Simulation summary

Q: What does PBE give for WMoN₂ [No. 156]?
A: The volume per atom is 10 Å3/atom.

Task: estimate the PBE+U result for La₄Cr₂Os₄O₁₉ [No. 23].
Answer: volume per atom 13 Å3/atom

Task: estimate the PBEsol result for AlVGe₂ [No. 160].
Answer: volume per atom 16 Å3/atom

Q: What does MACE-MPA-0 (machine-learned potential) give for LuGaAl2O6 [R3]?
A: The volume per atom is 10 Å3/atom.

Task: estimate the r2SCAN+D3(BJ) result for W₃MoSe₃Te₅ [No. 6].
Answer: volume per atom 24 Å3/atom

Q: What does PET-OMat-S+D3(BJ) (machine-learned potential) give for CsLiH₄SO₅ [No. 8] (ε_biax = +1.5% in the (001) plane)?
A: The volume per atom is 13 Å3/atom.
In the lab, unstrained CsLiH4SO5 (Cm) shows a volume of 12.84 Å³/atom (diffraction).

Task: estimate the PBE result for Mn3RhN [Pm-3m] (remark: doubtful).
Answer: volume per atom 11 Å3/atom

Q: What does PBE give for Pr₂Cr₁₇B₃ [No. 166]?
A: The volume per atom is 13 Å3/atom.